Crystal; Space group; Case; experiment; Functional; Remark; Result
CdAs2O6; P-31m; +1.5% biaxial strain in the (0001) plane; unstrained CdAs2O6 (P-31m): volume = 10.91 Å³/atom (293 K, diffraction); DFT-PBEsol; -; volume per atom 11.4 Å³/atom
tetragonal Al5CoNi4; P4/mmm; +1% [100] uniaxial strain, lateral dimensions fixed; -; DFT (r2SCAN); -; computed bandgap energy 0.00 eV
WC-type NV; -; -; -; revTPSS; doubtful; N(E) within ~0.2 eV of E_F 0.129 states/eV per atom
Cs2Sn2Cl3Br3; P-4m2; +3.6% uniaxial strain along [100], other dimensions held; unstrained CsSnCl1.5Br1.5 (alloy, Pm-3m): band gap = 2.26 eV (diffuse reflectance); HSE06@PBE; -; computed bandgap energy 1.45 eV
monoclinic GeS4Sn; P2/m; [010]–[001] shear strain: +2.25%; -; HSE06@PBE; -; computed bandgap energy 1.52 eV
orthorhombic O4SiSn; Cmmm; (010) in-plane biaxial strain of +0.5%; -; DFT-PBEsol; -; maximum distance from Sn to its first-shell neighbors 2.077 angstrom
rhombohedral O3SnZr; R3m; (0001) plane strained biaxially by +1%, remaining dimensions unchanged; -; hybrid DFT (HSE06); -; computed bandgap energy 3.71 eV
monoclinic ZrO2; P21/c; +0.8% biaxial strain in the (100) plane; unstrained ZrO2 (P21/c): volume = 11.73 Å³/atom (298 K, diffraction); rigid-ion Morse (force field); -; volume per atom 11.9 Å³/atom
BaSrZr2O6; R3m; -; -; DFT-PBEsol; -; "softest optical mode frequency at q = 0 (negative if unstable) -142.3 1/cm; orientationally averaged electronic relative permittivity ε_r,∞ 4.766; isotropically averaged refractive index n(λ → ∞) 2.183; birefringence (n_e − n_o) -0.004"
cubic CaFeNbO6Sr; F-43m; -; -; PW91; -; computed bandgap energy 0.00 eV
Pd2PSb2I; P21; -; -; PET-OMat-S (machine-learned potential); -; volume per atom 22.8 Å³/atom
orthorhombic Nb3Se8W; Cmmm; pressure: 6 GPa; -; rSCAN; -; N(E) within ~0.4 eV of E_F 0.583 states/eV per atom
orthorhombic CNNb2; Imm2; (010) in-plane biaxial strain of -1.5%; -; DFT-PBE; -; volume per atom 10.9 Å³/atom
tetragonal Br4Pa; I4_1/amd; -; -; DFT (LDA); -; net magnetic moment μ 0.20 Bohr magnetons per atom
orthorhombic IrRu4W; Amm2; -3.6% [100] uniaxial strain; -; WC; -; N(E) within ~0.2 eV of E_F 0.800 states/eV per atom
hexagonal C2SiTa; P6_3mc; -; -; PET-OMat-S (machine-learned potential); -; volume per atom 12.4 Å³/atom